r²SCAN predicts that RuCo2Ag (11-20) (#156) (slab thickness = 3.9 Å) has an average distance from each atom to its closest neighbor of 2.425 Å, a height difference between the highest and lowest nuclei in the film of 2.977 Å and a shortest interatomic distance d_min of 2.256 Å.

PBEsol predicts that HgZn2S3 (P21) has a theoretical largest spacing between adjacent energy levels near the Fermi level of 0.795 eV and a theoretical energy of the lowest unoccupied state relative to the highest occupied state of 0.795 eV.

PBEsol gives Zr3Ir2RhGa3 (10-10) (#189) (slab thickness = 12.4 Å) a DOS within ~0.2 eV of EF of 0.592 states/eV per atom.

r²SCAN predicts that MnCoPt4Ni8 (#2) has a DOS within ~0.4 eV of EF of 0.916 states/eV per atom, a DOS spin polarization near EF of -64.52 %, a largest atomic spin magnetic moment of 3.911 μB and a mixing enthalpy with respect to C2/m CoPt2Ni4 and C2/m MnPt2Ni4 of -8.823 meV atom⁻¹.

HSE06 gives scheelite LiYF4 (101) (slab thickness = 9.3 Å) (remark: doubtful: the cell's symmetry or starting geometry may have kept it from a lower structure) a theoretical Eg (direct) of 8.479 eV. As measured, bulk LiYF4 (scheelite, I41/a) has a band gap of 10.0 eV.

HISS gives the (11-20) surface of MgHg3SeTe3 (R3m) (6.8 Å film) a VBM depth below vacuum of 5.8 eV.

PET-OMat-S (machine-learned potential) predicts that Cr8Rh (101) (#139) (slab thickness = 10.8 Å) has a surface energy σ of 2.9 J/m^2.

r2SCAN+SOC predicts that neutral V_Ga (site 4 of 8) in ordered GaP0.25As0.375Sb0.375 (#6) (32-atom simulation cell, with respect to the elemental phases) (remark: doubtful: it includes the strain energy of another functional's geometry) has a defect formation energy of 2.9 eV.

LDA gives neutral V_S in SnSTe (#109) (24-atom simulation cell, with respect to the elemental phases) (remark: doubtful: it includes the strain energy of another functional's geometry) a defect formation energy of 1.0 eV.

LDA gives LiNbO3-type ZnGeO3 a me* of 0.24 m₀.

PBEsol gives neutral C_i in Nb5MoSn2 (#115) (32-atom simulation cell, with respect to the elemental phases) a defect formation energy of 1.2 eV.

HSE06 gives a neutral Sb vacancy (site 3 of 3) in Al4PSb3 (R3m) (32-atom cell) a theoretical largest spacing between adjacent energy levels near the Fermi level of 0.352 eV and a theoretical energy of the lowest unoccupied state relative to the highest occupied state of 0.000 eV.

LDA predicts that ordered Ga0.7Al0.3 (#2) has a DOS within ~0.4 eV of EF of 0.395 states/eV per atom.

TM predicts that a (100)-oriented slab of Ta3WMo2 (≈9-Å-thick layer with the outermost Mo substituted by Ru, indices in the ordered crystal's lattice basis) (remark: doubtful) has a DOS within ~0.2 eV of EF of 0.797 states/eV per atom.

PET-OMAD-S (machine-learned potential) gives neutral V_Ti (12-fold site) in Ti2As (#157) (54-atom host supercell, As-rich regime) a defect formation energy of 0.0 eV.

HSE06 predicts that pseudobrookite Sc2TiO5 (001) (slab thickness = 10.0 Å) has an average distance from each atom to its closest neighbor of 1.913 Å, a height difference between the highest and lowest nuclei in the film of 8.063 Å and a shortest interatomic distance d_min of 1.731 Å.

SCAN gives a neutral O vacancy in MgZnO2 (I-42d) (under +0.75% of biaxial strain in the (001) plane, 32-atom cell, from the pure elements) (remark: doubtful: it includes the strain energy of another functional's geometry) a defect formation energy of 5.3 eV.

PBEsol predicts that Ba2TeH2 (#139) has an elastic tensor component C44 of 18.24 GPa, a νH of 0.272, an aggregate compressional wave velocity VP of 3.342 km s⁻¹, a transverse wave speed cT in a polycrystalline solid of 1.871 km s⁻¹ and a Debye temperature from elastic constants of 210.0 K.

PET-OMat-S (machine-learned potential) predicts that Fe2Cu4Al5In3 (C2) has a ΔEf of 0.0 eV per atom.

HSE06 predicts that the (100) surface of SrCuSF (P4/nmm) (17.5 Å film) has a VBM depth below vacuum of 4.4 eV.

PET-OMat-S (machine-learned potential) gives the (001) surface of ε-Ti2N (P42/mnm) (4.5 Å film) a surface energy σ of 2.6 J/m^2.

r²SCAN gives Ir_Co in Ru3CoRh2Al6 (#65) (1 out of 4) a lattice constant a of 4.191 Å, a unit-cell edge length b of 12.57 Å, a c of 5.935 Å, a ⟨d⟩ from the doped site to its 8 NNs of 2.595 Å and an atomic volume change ΔΩ/Ω0 of 0.571 %.

r²SCAN gives Cs2K2HgSb2 (#166) a ΔEf of -0.6 eV per atom.

HSE06 gives InSn (11-20) (#187) (slab thickness = 9.7 Å) a WF of 4.0 eV.

PBEsol+DMFT predicts that L21 MnCo2Ge has a largest screened d-shell local moment in the paramagnetic phase of 3.367 μB and a largest instantaneous d-shell magnetic moment of 3.553 μB.

r2SCAN+SOC gives Sc3PtGa5 (10-10) (#189) (slab thickness = 22.9 Å) a WF of 3.8 eV.

mBJ predicts that Bi2OS2 (#36) has a theoretical E_gap of 2.1 eV. Experimentally, Bi2OS2 (P4/nmm) has an optical gap of 0.99 eV (from a Tauc plot that assumes a direct transition, at an unstated temperature, by diffuse reflectance, on a powder).

BEEF-vdW predicts that Hf2V3Fe (P63/mmc) (remark: doubtful: it includes the strain energy of another functional's geometry) has a ΔEf of -0.2 eV per atom.

mBEEF predicts that neutral V_Ti in TiNi2Al (#194) (supercell size: 32 atoms) has a DOS within ~0.4 eV of EF of 0.700 states/eV per atom.

PET-OMat-S (machine-learned potential) gives the (110) surface of Ta3Mo3C4 (P4mm) (8.8 Å film) a surface energy σ of 1.5 J/m^2.

r²SCAN predicts that P_Te in Cu2NiZnTe4 (#121) (1 out of 16) has a lattice constant a of 5.852 Å, a c of 11.53 Å, a ⟨d⟩ from the doped site to its 4 NNs of 2.241 Å and an atomic volume change ΔΩ/Ω0 of -2.321 %.

PBEsol predicts that RbBi2Br7 (100) (#2) (slab thickness = 14.7 Å) has an E_vac − E_CBM of 4.2 eV.